SrO:Be (rock salt, 4 Be_Sr in 16 f.u.) (one quasi-random cell, stress-free, space group P1, pseudocubic axes a ≤ b ≤ c) was studied in r2SCAN+rVV10 (remark: not checked against measurements), where its a equals 4.978 Å, its cell length b equals 5.026 Å, its lattice parameter c equals 5.109 Å, its V/Z equals 31.69 Å³ and its maximum lattice angle deviation from 90° equals 6.7 degrees.
Sb-substituted AlN in the rocksalt structure (Sb cation-site fraction 4.17%) (stress-free, one quasi-random Al46Sb2N48 cell) was studied in LDA (remark: not checked against measurements), where its lattice constant a equals 4.068 Å.
Within r2SCAN, layered hexagonal (held flat) AlN with Ga on 8.33% of the cation sites and Gd on 8.33% of the cation sites (stress-free, one quasi-random Al40Ga4Gd4N48 cell) (remark: not checked against measurements) is found to have a lattice constant a of 3.362 Å and a lattice constant c of 4.305 Å.
Within r2SCAN+rVV10, rock-salt MgO co-substituted with 1 Sc at Mg sites and 1 N at O sites in 16 formula units (lowest arrangement found, stress-free, space group I4mm, pseudocubic axes a ≤ b ≤ c) (remark: not checked against measurements) is found to have an a of 4.218 Å, a cell length b of 4.218 Å, a lattice parameter c of 4.220 Å and a V/Z of 18.77 Å³.
Within r2SCAN+rVV10, layered hexagonal (held flat) GaN with Be on 12.5% of the cation sites and Ti on 12.5% of the cation sites (stress-free, one quasi-random Ga36Be6Ti6N48 cell) (remark: not checked against measurements) is found to have a lattice constant a of 3.262 Å and a lattice constant c of 4.675 Å.
Within r2SCAN, layered hexagonal AlN alloyed with Zn and Si (16.7% and 16.7% of the cation sublattice, respectively), flat layers imposed (clamped to the wurtzite phase's (0001) plane at -1% biaxial strain, one quasi-random Al32Zn8Si8N48 cell) (remark: not checked against measurements) is found to have a lattice constant a of 3.072 Å and a lattice constant c of 4.818 Å.
Within PBEsol, defective BaZrO3 in the perovskite structure with 1 O vacancy and 1 Zr-site Ca per 8 f.u. (lowest arrangement found, stress-free, space group Pm, pseudocubic axes a ≤ b ≤ c) (remark: not checked against measurements) is found to have an a of 4.179 Å, a cell length b of 4.191 Å, a lattice parameter c of 4.209 Å, a V/Z of 73.71 Å³, an average M–X–M angle between connected octahedra of 168.7 degrees and a maximum lattice angle deviation from 90° of 0.2 degrees.
layered hexagonal GaN alloyed with Ca and Si (16.7% and 16.7% of the cation sublattice, respectively), flat layers imposed (clamped to the wurtzite phase's (0001) plane at -2% biaxial strain, one quasi-random Ga32Ca8Si8N48 cell) was studied in LDA (remark: not checked against measurements), where its lattice constant a equals 3.143 Å and its lattice constant c equals 5.691 Å.
Within RPBE, CoReB (Pnma, #62) (remark: the lattice has imaginary phonons at 295 K in one or more functionals) is found to have an a of 5.6435 Å, a b-axis length of 3.3048 Å and a lattice parameter c of 6.5189 Å. Experiment gives it a = 5.648, b = 3.221, c = 6.554 Å (diffraction, on the paper's own axes).
Within PBEsol, rock salt AlN with Mg on 8.33% of the cation sites and V on 4.17% of the cation sites (stress-free, one quasi-random Al42Mg4V2N48 cell) (remark: not checked against measurements) is found to have a lattice constant a of 4.073 Å.
layered hexagonal AlN alloyed with Ca and Zr (16.7% and 16.7% of the cation sublattice, respectively), flat layers imposed (clamped to the wurtzite phase's (0001) plane at -2% biaxial strain, one quasi-random Al32Ca8Zr8N48 cell) was studied in LDA (remark: not checked against measurements), where its lattice constant a equals 3.219 Å and its lattice constant c equals 4.692 Å.
(Nd, Ta) co-doped rutile TiO2 with 1 Nd and 1 Ta on Ti sites in 16 formula units (lowest arrangement found, stress-free, space group Cm, the ideal rutile cell's axes a ≤ b) was studied in r2SCAN+rVV10 (remark: not checked against measurements; the rutile cell is partly reconstructed; the rutile cell can't hold a distortion that may lower it), where its a equals 4.627 Å, its cell length b equals 4.627 Å, its lattice parameter c equals 3.014 Å, its V/Z equals 32.26 Å³ and its maximum lattice angle deviation from 90° equals 0.5 degrees.
Within PBEsol, layered hexagonal (held flat) Zn0.67Mg0.33O with S on 8.33% of the anion sites (stress-free, one quasi-random Zn32Mg16O44S4 cell) (remark: not checked against measurements) is found to have a lattice constant a of 3.477 Å and a lattice constant c of 4.518 Å.
Ca/Hf co-doped zinc-blende Al0.67Sc0.33N (4.17% Ca and 4.17% Hf, as fractions of cation sites) (stress-free, one quasi-random Al28Sc16Hf2Ca2N48 cell) was studied in PBEsol (remark: not checked against measurements), where its lattice constant a equals 4.588 Å.
Within r2SCAN+rVV10, rutile TiO2 with 1 Mg for Ti and 1 O vacancy in 8 formula units (lowest arrangement found, (110) film clamped to the lattice of SnO2, space group P1, the ideal rutile cell's axes a ≤ b) (remark: not checked against measurements; for one orientation of the dopants; the film keeps a shear from its dopants' order) is found to have an a of 4.585 Å, a cell length b of 4.603 Å and a lattice parameter c of 3.201 Å.
layered hexagonal (held flat) Zn0.67Mg0.33O with Ce on 4.17% of the cation sites and compensating vacancies on 4.17% of the cation sites (stress-free, one quasi-random Zn28Mg16Ce2O48 cell) was studied in r2SCAN+rVV10 (remark: not checked against measurements), where its lattice constant a equals 3.460 Å and its lattice constant c equals 4.389 Å.